Calculated properties

1. TiReS3Te (space group P3m1): PBE (remark: doubtful: it includes the strain energy of another functional's geometry) enthalpy of formation -0.59 eV/atom
2. SnAgNaBaSe₄ (space group C2), at 4 gigapascals: PBEsol0 calculated Eg^dir 2.637 eV
3. ordered ZnSe₀.₅Te₀.₅ (space group R3m): r²SCAN enthalpy of formation -0.68 eV/atom
4. Ga (space group I-43d): rSCAN density of electronic states g(E) within roughly 0.2 eV on either side of the Fermi level 0.373 states/eV per atom
5. tetragonal perovskite strontium zirconate, -3% uniaxial strain parallel to [110]: PBE a-axis length 5.737 Å, length of lattice vector c 8.455 Å, ρ 5.419 g/cc, average nearest-neighbour interatomic distance 2.191 Å, shortest O–neighbor distance in the first coordination shell 2.062 Å, d_max from O to its first coordination shell 2.118 Å; vs observed: unstrained SrZrO3 (tetragonal perovskite, I4/mcm): density 5.3 g/cm³ (1173 K, theoretical density); unstrained SrZrO3 (tetragonal, I4/mcm): a = 5.85, c = 8.295 Å (high-temperature form, above 900 C)
6. PbSnSeTe (space group P4/mmm), +1.5% uniaxial strain along [100]: PET-MAD-S 1.6 (machine-learned potential) cell volume per atom 31.6 Å3/atom
7. NbMoN₂ (space group P6̄m2), +1.6% uniaxial strain parallel to [0001]: PBE ⟨ε⊥⟩ -0.374 %
8. ordered In₀.₅Al₀.₅P₀.₅As₀.₅ (space group R3m): MACE-MPA-0 (machine-learned potential) cell volume per atom 24.7 Å3/atom
9. ordered PbZr₀.₅Hf₀.₅O₃ (space group Pmm2): rSCAN (remark: doubtful) direction-averaged hole mass mh (harmonic mean) 0.599 mₑ
10. magnesium antimonide (Mg₃Sb₂) (space group Pn3̄m): SevenNet-0 (machine-learned potential) cell volume per atom 29.2 Å3/atom; vs observed: Mg3Sb2 (P-3m1): volume 26.18 Å³/atom (diffraction)
11. zinc-blende GaAs (space group F-43m), -1.6% biaxial strain in the (001) plane: PBE cell volume per atom 23.3 Å3/atom; vs observed: unstrained GaAs (F-43m): volume 22.59 Å³/atom (diffraction)
12. cubic perovskite lead metastannate: PBEsol calculated Eg^dir 1.949 eV; vs observed: PbSnO3 (Fd-3m): band gap 2.8 eV (powder, UV-vis diffuse reflectance)
13. Fe6SnPb2Si3 (space group P3m1): PET-OMat-S (machine-learned potential) bulk modulus K 109 GPa
14. MgZn2O3 (space group P3m1), -4.5% biaxial strain in the (10-10) plane, other dimensions held: HSE06@PBE calculated Eg^dir 3.051 eV; vs observed: MgZn2O3 (alloy, P63mc): band gap 3.99 eV (film, optical transmission)
15. indium monoselenide (InSe), ultrathin sheet: PBE0@PBE calculated Eg^dir 2.837 eV
16. chromium trioxide (CrO₃) (space group Ama2), ε_biax = +1.6% in the (010) plane, all other strains zero: LDA (remark: doubtful) direction-averaged hole mass mh (harmonic mean) 2.601 mₑ
17. titanium aluminide (TiAl) (space group P4/nmm), -1% uniaxial strain parallel to [100]: LDA density of electronic states g(E) within roughly 0.2 eV on either side of the Fermi level 0.951 states/eV per atom, mean carrier speed at the Fermi energy 2.501 10⁵ m/s
18. titanium (Ti) (space group Im3̄m): PBE (remark: doubtful: the cell is unstable against strain in DFT) C11 90.77 GPa, C12 113.3 GPa, C44 39.28 GPa
19. W₃Ti₃SiGe₂ (space group P6̄2m): revPBE density of states at the Fermi level 0.879 states/eV per atom
20. HfTiS4 (space group P-4m2): PBEsol (remark: doubtful: it includes the strain energy of another functional's geometry) enthalpy of formation -1.26 eV/atom
21. HgPbSSe (space group P6₃mc): LDA calculated Eg^dir 0.727 eV
22. NbHfSr₂O₆ (space group I4/m), ε_biax = -2.25% in the (100) plane, all other strains zero: PBEsol density of electronic states g(E) within roughly 0.2 eV on either side of the Fermi level 0.227 states/eV per atom, strain energy Es 19.62 meV/atom, mean in-plane normal stress in the tension-positive convention -10.83 GPa
23. In₃Ag₇ (space group P3m1), +0.8% uniaxial strain parallel to [0001]: PBE (remark: doubtful: the k-mesh, or the interpolation on it, may be too coarse) ⟨ε⊥⟩ -0.232 %
24. Al₂Hf₃Ba₃ (space group P4̄m2): PET-MAD-S 1.6 (machine-learned potential) (remark: without LO-TO splitting) ω_max(Γ) 228 cm^-1
25. B₂NAs (space group P6̄m2): LDA cell volume per atom 14.1 Å3/atom
26. LaNiGa2 (space group Cmmm), at 6 GPa: PET-OMAD-S (machine-learned potential) cell volume per atom 18.0 Å3/atom
27. Sr2NbSnO6 (space group P4/mmm): PBE cell volume per atom 14.2 Å3/atom
28. SnCoH₃ (space group Cmcm), at 4 gigapascals: r²SCAN+rVV10 density of electronic states g(E) within roughly 0.2 eV on either side of the Fermi level 0.321 states/eV per atom
29. CSi₇ (space group Amm2), +0.5% uniaxial strain parallel to [010]: PBE calculated bandgap 0.00 eV
30. Ru2GeSi (space group P21), -0.8% uniaxial strain along [010]: MACE-MPA-0 (machine-learned potential) cell volume per atom 13.9 Å3/atom
31. Ti₃ScN₄ (space group Pm3̄m), constrained to the ScIn₃N₄ lattice: PBE calculated bandgap 0.00 eV
32. AlCu₂LaO₄ (space group C2/m), at 10 gigapascals: PBEsol d_max from Al to its first coordination shell 1.982 Å, ΔV/V0 -7.320 %